Simulation summary

Q: What does PBE+D3(BJ) give for trigonal WSnS3Se (P3m1) (biaxially strained by -1% in the (0001) plane)?
A: The average volume per atom is 20 Å3/atom.

Task: estimate the PBE+D3(BJ) result for orthorhombic WMoSSe3 (Pmn2_1) (biaxially strained by -1% in the (010) plane).
Answer: hole effective mass (harmonic mean over directions) 0.888 m₀, energy relative to the unstrained structure 3.183 meV per atom and mean in-plane stress σ_∥ (positive = tensile) -2.514 GPa

Q: What does MACE-MPA-0 (machine-learned potential) give for orthorhombic TiVO4 (Pnc2) (-3.6% equibiaxial strain in (100), other strain components zero)?
A: The energy relative to the unstrained structure is 38.93 meV per atom and the mean in-plane stress σ_∥ (positive = tensile) is -17.93 GPa.

Q: What does GLLB-SC give for SnGe5N8 (F-43m) (-0.8% uniaxial strain along [001]) (remark: doubtful)?
A: The hole effective mass (harmonic mean over directions) is 0.951 m₀.

Q: What does PBE give for KAu3S2 (C2/m) (+0.75% uniaxial strain along [001]) (remark: doubtful: it relaxed to a cell whose proportions differ from the given one's by over 8%)?
A: The calculated bandgap is 1.2 eV.

Task: estimate the PBE result for Fe3Co2Pt (P2/m) (+1.5% biaxial strain in the (001) plane).
Answer: average volume per atom 13 Å3/atom

Q: What does PBE give for trigonal PtCuSn2 (P-3m1)?
A: The incompressibility is 95 GPa.

Task: estimate the r2SCAN result for hexagonal MoReTe4 (P-6m2) (under 6 GPa).
Answer: calculated bandgap 0.0 eV

Q: What does PBEsol give for hexagonal WMo3N4 (P6_3mc)?
A: The average volume per atom is 10 Å3/atom.

Q: What does PBE give for trigonal ZrWMo2N4 (P-3m1) (biaxially strained by -1.5% in the (11-20) plane)?
A: The unit-cell edge length a is 2.882 Å, the lattice parameter c is 11.43 Å, the density is 10.43 g/cm³, the average distance from each atom to its closest neighbor is 2.170 Å, the min. N–1NN distance is 2.146 Å and the maximum distance from N to its first-shell neighbors is 2.287 Å.

Q: What does rev-vdW-DF2 give for orthorhombic WMo3Te8 (Pmm2)?
A: The ΔE_f is -0.2 eV per atom.

Task: estimate the revTPSS result for rutile VO2 (P42/mnm).
Answer: density of states N(E) averaged over approximately E_F ± 0.2 eV 0.450 states/eV per atom, spin polarization near E_F 99.15 % and maximum local spin moment 1.054 μ_B

Q: What does MACE-MPA-0 (machine-learned potential) give for rhombohedral KLuS2 (potassium lutetium sulfide) (R-3m) (under 2 GPa) (remark: without LO-TO splitting)?
A: The ω_max(Γ) is 283 cm-1.
Measurements on KLuS2 (R-3m) at ambient pressure find a highest zone-centre phonon of 287 cm⁻¹ (single crystal, 300 K, Raman).

Q: What does r2SCAN give for rhombohedral WNb2Mo3Co7 (R3m) (remark: doubtful)?
A: The average volume per atom is 13 Å3/atom.

Q: What does PBE give for SnSi4Ge5 (I-4m2)?
A: The average volume per atom is 23 Å3/atom.

Q: What does PBEsol give for orthorhombic AgCuHg (Imma)?
A: The ΔE_f is 0.1 eV per atom.

Task: estimate the PBEsol result for La2ScAlO6 (R-3) (-1.6% biaxial strain in the (0001) plane).
Answer: average volume per atom 12 Å3/atom

Q: What does PBEsol give for KCo2In9 (P6/mmm) (+1.5% biaxial strain in the (10-10) plane)?
A: The density of states N(E) averaged over approximately E_F ± 0.4 eV is 0.343 states/eV per atom, the energy relative to the unstrained structure is 2.686 meV per atom and the mean in-plane stress σ_∥ (positive = tensile) is 1.438 GPa.

Q: What does PET-OMAD-S (machine-learned potential) give for tetragonal NaLiPdH4 (I-4m2)?
A: The elastic stiffness constant C44 is 6.72 GPa.

Q: What does MACE-MPA-0 (machine-learned potential) give for orthorhombic ScCrH2 (Pmmm) (uniaxial [001] strain of +1%)?
A: The energy relative to the unstrained structure is 0.296 meV per atom and the uniaxial stress σ (positive in tension) is 0.912 GPa.

Q: What does MACE-MPA-0 (machine-learned potential) give for Sr2Hf7O16 (R-3) (-1.5% biaxial strain in the (0001) plane)?
A: The energy relative to the unstrained structure is 5.994 meV per atom and the mean in-plane stress σ_∥ (positive = tensile) is -5.125 GPa.

Q: What does PET-OMAD-S (machine-learned potential) give for SbF3 (Fm-3m)?
A: The lowest optical phonon frequency at Γ (imaginary shown as negative) is -206.3 cm-1.

Task: estimate the HSE06@PBE result for a sheet of MoCl3 (+3.6% biaxial strain in its plane) (remark: doubtful).
Answer: electron affinity 4.8 eV

Task: estimate the PET-OMat-S (machine-learned potential) result for tetragonal Ti2Ta2Ir5Ni (P4mm).
Answer: average volume per atom 15 Å3/atom